Crystal & Space group & System & Theory & Result & measured \\
\hline
alpha-quartz SiO2 & - & +3% uniaxial strain along [0001], other dimensions held & PW91 & effective mass of electrons 0.51 m_e & SiO2 (amorphous): electron mass 0.5 m_e (film, tunnelling effective mass, thermally grown thin oxide, Fowler-Nordheim tunnelling) \\
CdMnCl4 & - & atomically thin sheet, +1.2% biaxial strain in its plane & r2SCAN & electron affinity χ 3.82 eV & - \\
ZrSiO4 & F-43m & - & PBE & theoretical min. direct gap 4.937 eV & - \\
ZrPtS4 & P2/m & -3% biaxial strain in the (100) plane & GW (G₀W₀@PBEsol) & theoretical band gap 0.99 eV & - \\
LiPtCd2 & Fm-3m & - & PET-OMAD-S (machine-learned potential) & bulk modulus 94 GPa & - \\
Li2TaNbO6 & R3 & - & PBEsol & theoretical band gap 3.45 eV & - \\
Ti2NbVSi8 & C222 & - & PBEsol & theoretical band gap 0.00 eV & - \\
S & P3121 & - & r2SCAN+D3(BJ) & volume 24.6 Å³/atom & S (Fddd): volume 25.76 Å³/atom (298 K, diffraction) \\